DFT results

GaIn3As4 in P2/m / HSE06 hybrid DFT / volume 22.3 Å³/atom
Cd<sub>2</sub>Si<sub>2</sub>P<sub>3</sub>Sb in C2, no. 5 / r²SCAN+rVV10 / formation energy -0.16 eV/atom
Hg5Se4Te in R3m, -1.2% uniaxial strain along [0001] / r²SCAN+D3(BJ)-ATM / energy relative to the unstrained cell 0.742 meV/atom / uniaxial stress, positive in tension -0.640 GPa
LaNiSb in F-43m, no. 216, in the unit cell of LuNiSb / DFT-LDA / theoretical smallest direct gap 0.464 eV
Cs2KCuF6 in Fm-3m / r2SCAN meta-GGA / lowest optical phonon at the zone centre (negative if imaginary) 68.96 cm⁻¹
beta-Cu<sub>2</sub>HgI<sub>4</sub> / HISS / theoretical band gap 2.43 eV; vs experiment: Cu2HgI4 (I-42m): band gap = 1.96 eV (film, optical measurement)
ordered Mg<sub>0.8</sub>Zn<sub>0.2</sub>O in R-3m, no. 166, -0.8% (0001) biaxial strain / PET-OMAD-S (machine-learned potential) / volume 9.3 Å³/atom
NiSi<sub>2</sub> in Pnnm, no. 58 / SevenNet-0 (machine-learned potential) (remark: doubtful: it relaxed to a cell whose proportions differ from the given one's by over 8%) / formation energy -0.28 eV/atom; vs experiment: NiSi2 (Fm-3m): formation enthalpy = -87.7 kJ/mol (thermochemical value of Oelsen and Samson-Himmelstjerna)
TaCo2In in Fm-3m / DFT (PBEsol) / elastic Debye temperature 377.3 K
BAl<sub>3</sub>P<sub>3</sub>As in P3m1, no. 156 / mTASK / mean electron effective mass 0.20 m_e
Ag3SeF2 in Immm / HSE06 hybrid DFT / formation energy -0.75 eV/atom
Ge4Si3C in P3m1 / DFT-LDA (remark: doubtful: it includes the strain energy of another functional's geometry) / formation energy 0.34 eV/atom
Sc4GaN5 in Immm / DFT (PBEsol) / lowest optical phonon at the zone centre (negative if imaginary) 91.54 cm⁻¹
LiAlS<sub>2</sub> in P6<sub>3</sub>/mmc, no. 194 / r2SCAN meta-GGA (remark: without LO-TO splitting) / highest zone-center phonon frequency 670 cm-1
CsRbGeCl<sub>4</sub> in I4mm, no. 107, uniaxially strained by -1% along [110] / HSE06 hybrid DFT / lattice constant a 5.253 Å / lattice constant c 17.01 Å / density 3.062 g/cm³ / mean distance to the nearest neighbour 2.847 Å / shortest distance from Ge to its first shell of neighbours 2.511 Å / longest distance from Ge to its first shell of neighbours 2.900 Å
ordered Mg<sub>0.75</sub>Zn<sub>0.25</sub>Te in P-43m, no. 215, +1.5% (111) biaxial strain / DFT (PBEsol) / energy relative to the unstrained cell 3.018 meV/atom / mean in-plane stress, positive in tension 1.000 GPa